DFT results

formula, symmetry, case, functional, remark, theoretical VBM–CBM gap [eV], observed
monoclinic Hf₃Se₄, No. 12, -, HSE06, -, 0.00, -
tetragonal NiZnAl₄ (110), No. 141, thickness t = 8.2 Å, r²SCAN, -, 0.00, -
trigonal tin ditelluride (SnTe₂), No. 164, "(0001) surface plane, thickness t = 5.7 Å", HSE06, doubtful, 0.45, -
tetragonal Au₂PdSn (100), No. 119, thickness t = 4.1 Å, HSE12s, -, 0.00, -
orthorhombic GaAl₂As₃ (100), No. 31, thickness t = 12.1 Å, optB88-vdW, -, 1.13, -
CuAu-ordered copper indium sulfide, -, -, B3LYP, -, 1.51, "CuInS2 (chalcopyrite, I-42d): band gap = 1.43 eV"
tetragonal Lu₂Cu₂In (101), No. 127, thickness t = 9.8 Å, r2SCAN+SOC, -, 0.00, -
orthorhombic Rb₂PdF₃Br (110), No. 38, thickness t = 5.4 Å, HISS, "doubtful: the cells may differ in a second way, such as a distortion that only some of them made, so their differences needn't come from the stated change", 4.16, -
Ba6ZrO8, Fm-3m, -, GW (G₀W₀@HSE06), -, 4.35, -
ScTiCu4Al2, I41/amd, "(110) surface, 4.3 Å film", HSE06, -, 0.00, -
monoclinic KCl₂ (010), No. 12, thickness t = 10.8 Å, r²SCAN, -, 1.86, -
Ta5Rh4Pd, P4/mmm, "(101) surface, 8.4 Å film", GGA-PBEsol, -, 0.00, -
orthorhombic WMoS₂Se₂, No. 26, -, HSE06+D3(BJ), -, 1.42, "WMoS2Se2 (alloy, P63/mmc): optical gap = 1.74 eV (nanostructure, UV-Vis absorbance)"
monoclinic Be₂Zn₂TeS₃, No. 8, -, HSE06, -, 2.11, -
orthorhombic CaAs₂ (010), No. 62, thickness t = 3.8 Å, GGA-PBEsol, -, 0.55, -
orthorhombic Mg₂NiS₄, No. 65, -, HSE06, -, 0.75, -